DFT results

Cs2EuI2Cl2 [I4/mmm]
functional: r2SCAN+rVV10
atomic volume: 42.4 A^3/atom

Sr3B2N4 [Pm-3m]
functional: r²SCAN
average QTAIM atomic volume of Sr: 18.0 Å3
average QTAIM atomic volume of B: 3.8 Å3
average QTAIM atomic volume of N: 21.7 Å3

YCo4Ga [P6/mmm]
functional: r²SCAN
max. atomic-sphere spin moment m_s: 1.79 μ_B
observed: YCo4Ga (alloy, P6/mmm): ordered moment 0.9 μB (for Co, 293 K, neutron powder diffraction)

AuClF2 [Pnna]
functional: r2SCAN+rVV10
calculated energy gap: 2.07 eV

Cs2Rb2P2O7 [C2/m]
functional: r²SCAN
atomic volume: 19.0 A^3/atom

AgGaTe2 [P-4m2]
functional: r2SCAN+rVV10
ratio of bulk modulus to shear modulus: 3.03
longitudinal wave velocity: 3.44 km s⁻¹
transverse sound velocity: 1.65 km s⁻¹
average acoustic velocity: 1.85 km s⁻¹
Debye temperature θ_D: 177 K
minimum lattice contribution to the thermal conductivity: 0.39 W/m·K
observed: AgGaTe2 (I-42d): longitudinal speed of sound 2.99 km/s; AgGaTe2 (chalcopyrite, I-42d): Debye temperature 212 K

MnAu5Zn6 [Immm]
functional: r²SCAN
DOS at the Fermi level (SOC included): 0.27 per eV per atom

Cu3Ag [C2/m]
functional: r²SCAN
Cu–Cu nearest-neighbor distance: 2.47 Å
Cu–Ag nearest-neighbor distance: 2.68 Å

CaRuSn [P4/nmm]
functional: r²SCAN
lightness (L*): 70
a*: 8
CIELAB b* (+ yellow, − blue): -3
CIE 1976 a,b chroma: 8

ScH2Cl3 [P63/mmc]
functional: r2SCAN+rVV10
CBM effective mass: 1.40 m₀

Cu2ZrSi [Cmcm]
functional: r²SCAN
small-sphere absorption in water over the 400–700 nm range: 14 μm²/μm³
small-sphere absorption in water over the 700–1350 nm range: 4.2 μm²/μm³

La3Pt8Ga3 [C2/m]
functional: r²SCAN
lanthanum 5d density of states at the Fermi energy per eV per lanthanum atom: 0.37
lanthanum 4f density of states at the Fermi energy per eV per lanthanum atom: 0.048
platinum 5d density of states at the Fermi energy per eV per platinum atom: 0.17
gallium 4s density of states at the Fermi energy per eV per gallium atom: 0.053
gallium 4p density of states at the Fermi energy per eV per gallium atom: 0.27